First-principles data

- tetragonal KO2 (space group I4/mmm): PBEsol E_f -0.90 eV atom⁻¹; vs measured: formation enthalpy = -284.9 kJ/mol, or -0.9843 eV/atom (298.15 K)
- La2MgTiO6 (space group P21/c): revPBE E_f -3.08 eV atom⁻¹
- Fe2B2O5 (space group P-1): LDA E_f -1.88 eV atom⁻¹
- trigonal CsNO₃: SCAN E_f -1.08 eV atom⁻¹; vs measured: formation enthalpy = -506 kJ/mol (298 K)
- tetragonal H1 Li1 O1 (space group P4/nmm, No. 129): rev-vdW-DF2 E_f -1.62 eV atom⁻¹; vs measured: formation enthalpy = -487.5 kJ/mol (298 K, reaction-solution calorimetry)
- tetragonal Br2 Zn1 (space group I4₁/acd, No. 142): r2SCANh E_f -1.09 eV atom⁻¹; vs measured: formation enthalpy = -328.7 kJ/mol (298 K)
- Cu2ZnGeSe4 (space group I-4): LAK E_f -0.47 eV atom⁻¹
- GdPd3 (space group Pm-3m): HSEsol E_f -1.00 eV atom⁻¹; vs measured: formation enthalpy = -319 kJ/mol (powder, direct synthesis calorimetry)
- PbVO2(SeO3)F (space group Pbca): vdW-DF-cx E_f -1.77 eV atom⁻¹
- A15 Mo3Al (space group Pm-3n): PET-MAD (a learned potential that was trained on r2SCAN), at its own relaxed structure and not DFT's E_f -0.25 eV atom⁻¹
- cerussite (PbCO₃) (space group Pnma, No. 62): HSE06, corrected for spin-orbit coupling E_f -1.32 eV atom⁻¹; vs measured: formation enthalpy = -699.2 kJ/mol (cerussite, 298.15 K)
- cubic SrTiO₃: BLYP E_f -3.26 eV atom⁻¹; vs measured: formation enthalpy = -397 kcal/mol (perovskite, 298 K)